{"formula": "ordered MgHfAs₀.₅P₁.₅", "sg": "Pm", "case": "pressurized to 1.5 GPa", "xc": "MACE-MPA-0 (machine-learned potential)", "remark": "without LO-TO splitting", "highest-frequency Γ mode without LO–TO splitting [cm-1]": 311}
{"formula": "hafnium zirconium vanadium nitride HfZr₄VN₆", "sg": "P3m1", "xc": "PBEsol", "remark": "not the ground state; doubtful; without LO-TO splitting", "highest-frequency Γ mode without LO–TO splitting [cm-1]": 549}
{"formula": "CsPH₂", "sg": "Imm2", "xc": "PET-MAD-S 1.6 (machine-learned potential)", "remark": "without LO-TO splitting", "highest-frequency Γ mode without LO–TO splitting [cm-1]": 2324}
{"formula": "yttrium palladium germanide Y₂PdGe", "sg": "Amm2", "xc": "PBEsol", "remark": "without LO-TO splitting", "highest-frequency Γ mode without LO–TO splitting [cm-1]": 197}
{"formula": "calcium silver antimonide CaAgSb", "sg": "P6₃mc", "xc": "r2SCAN", "remark": "without LO-TO splitting", "highest-frequency Γ mode without LO–TO splitting [cm-1]": 218}
{"formula": "cubic rhenium(VI) oxide", "xc": "HSEsol", "remark": "without LO-TO splitting", "highest-frequency Γ mode without LO–TO splitting [cm-1]": 742}
{"formula": "BaSnO₃ (barium tin oxide)", "sg": "C2/m", "xc": "r2SCAN", "remark": "without LO-TO splitting", "highest-frequency Γ mode without LO–TO splitting [cm-1]": 689, "measured": "BaSnO3 (cubic perovskite, Pm-3m): highest zone-centre phonon 723 cm⁻¹ (single crystal, LO3 mode, flux-grown, far-IR spectroscopy)"}
{"formula": "Heusler TiNi₂Ga", "sg": "Fm-3m", "xc": "N12", "remark": "without LO-TO splitting", "highest-frequency Γ mode without LO–TO splitting [cm-1]": 241}
{"formula": "Ru (ruthenium metal)", "sg": "R-3m", "xc": "r2SCAN", "remark": "without LO-TO splitting", "highest-frequency Γ mode without LO–TO splitting [cm-1]": 268}
{"formula": "CaMgPH", "sg": "P4/nmm", "xc": "PBEsol", "remark": "without LO-TO splitting", "highest-frequency Γ mode without LO–TO splitting [cm-1]": 915}
{"formula": "RbSrCO3F", "sg": "P-6m2", "xc": "PBEsol", "remark": "without LO-TO splitting", "highest-frequency Γ mode without LO–TO splitting [cm-1]": 1434}
{"formula": "calcium zinc oxide Ca₃ZnO₄", "sg": "Cmmm", "xc": "PBEsol", "remark": "without LO-TO splitting", "highest-frequency Γ mode without LO–TO splitting [cm-1]": 513}
{"formula": "LiRhSe2", "sg": "R3m", "xc": "PBEsol", "remark": "without LO-TO splitting", "highest-frequency Γ mode without LO–TO splitting [cm-1]": 394}
{"formula": "ordered Ga₀.₂₅Al₀.₇₅Sb₀.₂₅As₀.₇₅", "sg": "R3m", "xc": "PBEsol", "remark": "without LO-TO splitting", "highest-frequency Γ mode without LO–TO splitting [cm-1]": 361}
{"formula": "Sr₃GeO", "sg": "Pm-3m", "case": "at the lattice parameters of Ca₃GeO", "xc": "r2SCAN", "remark": "without LO-TO splitting", "highest-frequency Γ mode without LO–TO splitting [cm-1]": 414}
{"formula": "RbPBr₆", "sg": "C2/m", "xc": "PBEsol", "remark": "without LO-TO splitting", "highest-frequency Γ mode without LO–TO splitting [cm-1]": 352}
{"formula": "cesium neodymium oxide CsNdO₂", "sg": "R-3m", "case": "pressurized to 2 GPa", "xc": "vdW-DF2", "remark": "without LO-TO splitting", "highest-frequency Γ mode without LO–TO splitting [cm-1]": 436}
{"formula": "Pt₅Ag intermetallic", "sg": "Cmmm", "case": "at the lattice parameters of Pt₅Cu", "xc": "PBEsol", "remark": "without LO-TO splitting", "highest-frequency Γ mode without LO–TO splitting [cm-1]": 227}
{"formula": "Cs₂CdCl₃I", "sg": "I4mm", "xc": "r2SCAN", "remark": "without LO-TO splitting", "highest-frequency Γ mode without LO–TO splitting [cm-1]": 213}
{"formula": "Zr₅Hg intermetallic", "sg": "P4/mmm", "xc": "PBEsol", "remark": "without LO-TO splitting", "highest-frequency Γ mode without LO–TO splitting [cm-1]": 197}
{"formula": "chalcopyrite ZGP", "case": "(110) plane strained biaxially by +0.5%", "xc": "PBEsol", "remark": "without LO-TO splitting", "highest-frequency Γ mode without LO–TO splitting [cm-1]": 383, "measured": "unstrained ZnGeP2 (I-42d): highest zone-centre phonon 399 cm⁻¹ (optical phonon spectroscopy)"}
{"formula": "scandium zirconium nitride Sc₂ZrN₃", "sg": "Immm", "case": "-1.5% strain applied along the [010] axis", "xc": "SevenNet-l3i5 (machine-learned potential)", "remark": "without LO-TO splitting", "highest-frequency Γ mode without LO–TO splitting [cm-1]": 529}
{"formula": "ordered AlAs₀.₂Sb₀.₈", "sg": "R3m", "xc": "r2SCAN", "remark": "without LO-TO splitting", "highest-frequency Γ mode without LO–TO splitting [cm-1]": 361}
{"formula": "Cd5SeTe4", "sg": "I-4", "xc": "Stillinger-Weber (force field)", "remark": "without LO-TO splitting", "highest-frequency Γ mode without LO–TO splitting [cm-1]": 230}